Volume: theory against experiment

LiEu3O4 (Pnma): calculated: r²SCAN 14.23 Å³/atom | measured: 14.51 Å³/atom (diffraction)
BaSn2 (P-3m1): calculated: r²SCAN 35.94 Å³/atom; HSE12s 35.76 Å³/atom; r2SCAN+rVV10 35.23 Å³/atom; GGA-PBEsol 34.36 Å³/atom; GGA-PBE 36.42 Å³/atom | measured: 34.65 Å³/atom (293 K, diffraction)
C16H12N8S2 (P-1): calculated: rVV10 10.18 Å³/atom; r2SCAN+D3(BJ)-ATM 10.29 Å³/atom; HSE06+D3 10.5 Å³/atom; MACE-MPA-0+D3(BJ) (machine-learned potential) 10.99 Å³/atom; r2SCAN+rVV10 10.07 Å³/atom | measured: 10.72 Å³/atom (153 K, diffraction)
C10H8N2O4 (P21): calculated: r2SCAN+rVV10 9.27 Å³/atom | measured: 9.71 Å³/atom (120 K, diffraction)
Na5MnZr2F15 (Cmcm): calculated: r2SCAN+U 13.02 Å³/atom | measured: 13.16 Å³/atom (292 K, diffraction)
Ce11O20 (P-1): calculated: r²SCAN 14.74 Å³/atom; r2SCAN+U 14.81 Å³/atom | measured: 14.75 Å³/atom (diffraction)
K2Ni(H2P2O7)2·2H2O (P-1): calculated: r2SCAN+U 11.38 Å³/atom | measured: 11.48 Å³/atom (293 K, diffraction)
Li6Sr3Nb2O11 (Pmma): calculated: r²SCAN 11.62 Å³/atom | measured: 11.65 Å³/atom (298 K, diffraction)
AgMnO4 (P21/c): calculated: r²SCAN 13.46 Å³/atom; HSE 15.07 Å³/atom; GGA-PBEsol 13.41 Å³/atom | measured: 13.95 Å³/atom (diffraction)
spodiosite-type Ca2(AsO4)Cl: calculated: r²SCAN 15.43 Å³/atom | measured: 15.52 Å³/atom (diffraction)
C11H8O3 (C2/c): calculated: r2SCAN+rVV10 9.6 Å³/atom | measured: 10.23 Å³/atom (291 K, diffraction)
antiperovskite Ca3PbO: calculated: SG4 22.34 Å³/atom; DFT-LDA 21.26 Å³/atom; GGA-PBEsol 22.16 Å³/atom; HSE 22.8 Å³/atom; CHGNet 0.3.0 (machine-learned potential) 23.42 Å³/atom | measured: 22.77 Å³/atom (diffraction)
C6H13HgNO2Se (P21): calculated: r2SCAN+rVV10 10.28 Å³/atom | measured: 11.13 Å³/atom (293 K, diffraction)
12R-Cs2NaFeF6 (R-3m): calculated: GGA-PBE 18.27 Å³/atom | measured: 17.39 Å³/atom (diffraction); 17.28 Å³/atom (diffraction)
MnAs (Pnma): calculated: GGA-PBE 14.26 Å³/atom | measured: 16.73 Å³/atom (diffraction)
C5H3NO3S (Pna21): calculated: r2SCAN+rVV10 11.26 Å³/atom | measured: 11.80 Å³/atom (100 K, diffraction)